Calculated properties

With r²SCAN, we obtain for rhombohedral Nb2InC (niobium indium carbide) [No. 160] a ρλ along the worst axis of 37.6 ×10⁻¹⁶ Ω m².
Calculations on orthorhombic LuVO4 (lutetium orthovanadate) [No. 63] with r²SCAN yield a shear modulus μ of 42.4 GPa, an elastic modulus of 108 GPa, a Poisson's ratio ν of 0.28, a mass per unit volume of 5.61 g cm⁻³, a hydrostatic bulk modulus of 73.4 GPa and an A^U of 0.82. Measurements on LuVO4 (I41/amd) find a bulk modulus of 147 GPa (powder, high-pressure X-ray diffraction in methanol-ethanol). Measurements on LuVO4 (zircon type, I41/amd) find a density of 6.23 g/cm³.
Calculations on orthorhombic RbU3O9 [No. 65] with r2SCAN+U yield a largest sphere-integrated spin magnetic moment of 0.90 μ_B.
With HSE06, we obtain for monoclinic CsAm2Cl8 [No. 12] a theoretical VBM–CBM gap of 0.00 eV.
Calculations on monoclinic NaCoRuCl6 [No. 5] with r2SCAN+U yield a shortest Ru–Cl bond length of 2.34 Å, a shortest Co–Cl bond length of 2.42 Å and a shortest Na–Cl bond length of 2.80 Å.
Calculations on tetragonal V4Cr3Ga [No. 123] with r²SCAN (remark: metallic, and in good metals electrons carry most of the heat) yield a ratio of bulk to shear moduli (K/G) of 1.37, a longitudinal sound velocity of 5.30 km/s, a v_t of 3.23 km/s, an average sound velocity of 3.57 km/s, a Debye temp. of 452 K and a minimum lattice thermal conductivity of 1.2 W/m·K.
Calculations on monoclinic RbHgBeF6 [No. 5] with r2SCAN shifted to the HSE06 gap yield a refractive index in the long-wavelength limit of 1.64, an optical dielectric constant of 2.70, a RI at 589 nm of 1.40, a long-wavelength refractive-index anisotropy of 0.138, a birefringence Δn at 589 nm of 0.465 and an absorption threshold for vertical transitions at α = 1 μm⁻¹ of 2.05 eV.
Calculations on monoclinic C8H17N3O4 [No. 4] with r2SCAN+rVV10 yield a mean C Bader volume of 7.0 Å3, a mean H Bader volume of 5.4 Å3, a mean O Bader volume of 16.0 Å3 and a mean N Bader volume of 13.8 Å3.
With r²SCAN, we obtain for orthorhombic Mg2SiO4 (magnesium orthosilicate) [No. 70] a formation energy relative to the convex hull of 96 meV/atom, an atomisation energy per atom of 5.76 eV per atom and a mass per unit volume of 3.21 g cm⁻³. As measured, Mg2SiO4 (forsterite, Pnma) has a density of 3.222 g/cm³.
Calculations on monoclinic Ba6Pd2HBr3 [No. 12] with r2SCAN+rVV10 yield a Br 4p orbital occupancy per atom of 5.8 and a mean energy of the filled bromine 4p states measured from the Fermi level of -5.67 eV.
With r²SCAN, we obtain for orthorhombic Ni2PdSb [No. 59] a real permittivity ε′ at 633 nm of -1.4 and a dielectric loss factor ε″ at 633 nm wavelength of 15.
With r²SCAN, we obtain for TaPd2Au [Pmmm] a density of states at the Fermi energy of 0.53 per eV per atom.
With r²SCAN, we obtain for Pd2Au [Immm] a main component V_zz of the EFG tensor at Pd of 1.39 ×10²¹ V/m², a Pd-site field-gradient asymmetry parameter of 0.60, a modulus of the palladium nuclear quadrupole coupling e²Qq/h of 22.2 MHz and a highest pure quadrupole resonance frequency of palladium of 6.26 MHz.
Calculations on monoclinic MgVP2O7 [No. 5] with r2SCAN+U yield a magnetization M of 0.00 μB per atom.
With r²SCAN, we obtain for cubic Y4IrAl12 [No. 229] a bare intraband plasma frequency ħω_p of 3.52 eV, a position of the lowest plasmon resonance of 15.33 eV, a solar absorptance of an opaque sample of 40 %, a daylight transmittance of a 10 nm film of 18 % and an absorptive part ε_2 of the interband dielectric function averaged from 800 to 2500 nm of 43.
With HSE06, we obtain for Cs2TiTeSe2 [Cmcm] a theoretical VBM–CBM gap of 1.70 eV.
With r²SCAN, we obtain for tetragonal HfZr4N5 [No. 87] a plasma energy of 7.65 eV, a root-mean-square Fermi velocity of 9.15 ×10⁵ m/s, a figure of merit ρ_0λ of 8.14 ×10⁻¹⁶ Ω m², a minimum unscreened plasma frequency of 7.22 eV, a largest principal value of ω_p of 8.46 eV and a figure of merit ρλ along the optimal transport axis of 6.95 ×10⁻¹⁶ Ω m².
Calculations on trigonal Ba3P2Se8 [No. 164] with HSE06 yield a theoretical direct band gap of 1.49 eV and a theoretical E_g (with SOC) of 1.48 eV.
With r2SCAN shifted to the HSE06 gap, we obtain for trigonal KAgCeF6 [No. 147] a n_o(589 nm) of 2.14 and a refractive index along the c axis at 589 nm of 1.95.
With r²SCAN, we obtain for cubic Zr7Sn [No. 225] a bare intraband plasma frequency ħω_p of 4.31 eV, a position of the lowest plasmon resonance of 16.25 eV, a plasmonic quality factor −ε_1/ε_2 at 633 nm of 0.13, a solar absorptance of an opaque sample of 37 %, a daylight transmittance of a 10 nm film of 24 % and an absorptive part ε_2 of the interband dielectric function averaged from 800 to 2500 nm of 46.
With r²SCAN, we obtain for TiAg3Au6 [P21/m] a magnetization M of 0.00 μB per atom.
Calculations on monoclinic MnVTe4 [No. 10] with r2SCAN+rVV10 yield a partial DOS of Mn 3d states at E_F per eV and Mn atom of 0.15, a partial DOS of V 3d states at E_F per eV and V atom of 0.75, a partial DOS of Te 5s states at E_F per eV and Te atom of 0.009 and a partial DOS of Te 5p states at E_F per eV and Te atom of 0.31.
With r2SCAN+rVV10, we obtain for orthorhombic Y4InTe2 [No. 63] an average volume per atom of 30.4 A^3/atom.
With r²SCAN, we obtain for La4MgSi3O13 [P63] an O 2p orbital occupancy per atom of 5.0 and a normalized first moment of the occupied O 2p projected density of states about the VBM of -1.98 eV.
Calculations on tetragonal HfTiMnFe [No. 99] with r²SCAN yield a modulus of the titanium nuclear quadrupole coupling e²Qq/h of 3.10 MHz, a highest pure quadrupole resonance frequency of titanium of 0.664 MHz, a main component V_zz of the EFG tensor at Mn of -0.35 ×10²¹ V/m², a Mn-site field-gradient asymmetry parameter of 0.00, a modulus of the manganese nuclear quadrupole coupling e²Qq/h of 2.75 MHz and a highest pure quadrupole resonance frequency of manganese of 0.826 MHz.
With r2SCAN+rVV10, we obtain for monoclinic C10H15NO [No. 4] a modulus of the nitrogen nuclear quadrupole coupling e²Qq/h of 4.83 MHz and a highest pure quadrupole resonance frequency of nitrogen of 3.67 MHz.
Calculations on LiPd3Al [Cmcm] with r²SCAN yield a width of the energy range where the principal components of Re ε differ in sign of 0.00 eV and an absorptive part ε_2 of the interband dielectric function averaged from 800 to 2500 nm of 26.
Calculations on monoclinic Ba3Au8Bi3 [No. 12] with r2SCAN+rVV10 yield a density of states at the Fermi energy of 0.34 per eV per atom.
Calculations on RbPbAsCl6 [P312] with r2SCAN+SOC yield a valence-band spin-splitting energy of 0.00 meV, a CB spin splitting of 0.00 meV and a CB spin-splitting coefficient α of 0.06 eV Å.
Calculations on tetragonal SrSnSb [No. 129] with r2SCAN+rVV10 yield a L* value of 72, an a* value of 1, a CIELAB b* of 11 and a colour coordinate C* (CIELAB) of 11.
Calculations on tetragonal Ca2Ag3InAl4 [No. 115] with r²SCAN yield a σ_abs/V for a small spherical nanoparticle in water at λ = 400–700 nm of 21 μm²/μm³ and a σ_abs/V for a small spherical nanoparticle in water at λ = 700–1350 nm of 5.9 μm²/μm³.
Calculations on cubic CrRuRhGe [No. 216] with r²SCAN yield a largest sphere-integrated spin magnetic moment of 2.95 μ_B.